DFT results

Task: estimate the rVV10 result for C10H6P4O4 (Fmmm).
Answer: theoretical minimum direct band gap 0.259 eV

Task: estimate the HSE06+D3 result for orthorhombic antimony(III) fluoride (SbF3) (Ama2).
Answer: theoretical minimum direct band gap 6.110 eV and median optical excitation energy 9.535 eV

Task: estimate the vdW-DF result for PbH3Cl (Cmc21).
Answer: theoretical minimum direct band gap 3.438 eV

Q: What does PBE0+SOC give for triclinic C4H4TlI3N2 (P-1) (uniaxial [010] strain of +0.75%)?
A: The theoretical minimum direct band gap is 3.449 eV.

Task: estimate the RS-DDH result for monoclinic Si2H2Cl4 (P2_1/c) (uniaxial [001] strain of +1%).
Answer: theoretical minimum direct band gap 7.472 eV

Task: estimate the LDA result for rhombohedral TiZrMg2O6 (R3) (biaxially strained by +3% in the (11-20) plane).
Answer: theoretical minimum direct band gap 3.563 eV

Task: estimate the HSE12 result for trigonal GaSiO3 (P-31m) (+1.5% [1-100]/[0001] shear strain).
Answer: theoretical minimum direct band gap 5.865 eV

Q: What does HSE06 give for LaH3 (P63/mmc)?
A: The theoretical minimum direct band gap is 2.986 eV.
Measurements on LaH3 (Fm-3m) find an optical gap of 1.87 eV.

Q: What does HSE06 give for tetragonal Pb2RbCsBr6 (P4/mmm) (+3.6% [110]/[001] shear strain)?
A: The theoretical minimum direct band gap is 2.261 eV, the ΔE vs. the undeformed cell is 0.710 meV/atom and the shearing stress is 0.150 GPa.

Task: estimate the TASK result for monoclinic GaIn3TeSe2S (P2/m).
Answer: theoretical minimum direct band gap 1.469 eV

Q: What does r2SCAN0 give for monoclinic C5FeO5 (C2/c) (at 2 GPa)?
A: The theoretical minimum direct band gap is 5.759 eV.

Q: What does HSE06+D3 give for monoclinic CH5NO2 (Pc) (at 1 GPa)?
A: The theoretical minimum direct band gap is 6.528 eV.

Q: What does vdW-DF2 give for monoclinic AlScIn2O6 (C2/m)?
A: The theoretical minimum direct band gap is 1.297 eV.

Task: estimate the HSE06 result for tetragonal YSb2O4Cl (P4/mmm).
Answer: theoretical minimum direct band gap 2.342 eV

Task: estimate the HSE06+D3(BJ) result for tetradymite-type Sb2SeTe2 (biaxially strained by -1% in the (11-20) plane).
Answer: theoretical minimum direct band gap 0.214 eV
When unstrained Sb2SeTe2 (R-3m) is measured, the band gap is 0.34 eV (296 K, optical transmission).

Q: What does HSE06 give for trigonal Zn8S5Se2Te (P3m1)?
A: The theoretical minimum direct band gap is 1.115 eV.